cubic ScNi [Pm-3m] by vdW-DF-cx => lattice parameter a 3.127 Å [expt.: a = 3.171 Å (polycrystal, X-ray diffraction)]
CdI2-type iron diiodide by BLYP (remark: it relaxed far from the starting structure) => formation enthalpy -0.13 eV/atom [expt.: formation enthalpy = -113 kJ/mol (298 K)]
tetragonal barium dioxide by DFT-PBE => low-frequency dielectric constant 18.8 [expt.: static permittivity = 10.7 (C11, at 2 MHz)]
2H-molybdenum(IV) selenide by r2SCAN+D3 => high-frequency dielectric constant ε_∞ 13.0 [expt.: electronic permittivity = 17.1 (2H, in the basal plane, infrared reflectivity)]
Magnéli phase tetravanadium heptoxide by r2SCAN+U => net spin moment 0.55 μB per atom
hexagonal close-packed elemental ruthenium by DFT-HSE06 => atomic volume 13.2 A^3/atom [expt.: volume = 13.55 Å³/atom (diffraction)]
B1 chromium(III) nitride by B3LYP (remark: without LO-TO splitting) => highest optical phonon frequency at Γ 365 cm-1 [expt.: CrN (Fm-3m): highest zone-centre phonon = 403 cm⁻¹ (film, 300 K, far-infrared ellipsometry)]
Nd3Te4 [I-43d] by revPBE+D3 => formation enthalpy -1.49 eV/atom
TbMnO3 [Pnma] by optB88-vdW => formation enthalpy -2.94 eV/atom
tetragonal Tl6SI4 [P4/mnc] by DFT-r2SCAN => lattice parameter a 9.335 Å, lattice parameter c 9.795 Å [expt.: a = 9.176, c = 9.588 Å (293 K, diffraction)]
zircon-type holmium vanadate by optB88-vdW => elastic tensor component C33 311 GPa, elastic tensor component C44 47.1 GPa, elastic tensor component C66 18.4 GPa [expt.: C33 = 310.5 GPa, C44 = 48.5 GPa, C66 = 16.1 GPa]
FeB-type YNi [Pnma] by DFT-r2SCAN => formation enthalpy -0.37 eV/atom
RbCaF3 [Pm-3m] by DFT-r2SCAN => atomic volume 17.6 A^3/atom [expt.: volume = 17.56 Å³/atom (diffraction)]
tetragonal zircon bismuth vanadium tetraoxide by PET-OMat, Reuss's bound at 300 K, on a structure that the potential relaxed and DFT didn't => K_0 103 GPa [expt.: BiVO4 (C2/c): bulk modulus = 150 GPa]
tetragonal EuIrGe3 [I4mm] by r2SCAN, corrected for spin-orbit coupling => formation enthalpy -0.64 eV/atom
cubic trichromium silicide [Pm-3n] by OFR2 => calculated E_gap 0.00 eV [expt.: band gap = 0 eV (A15, metallic, no gap)]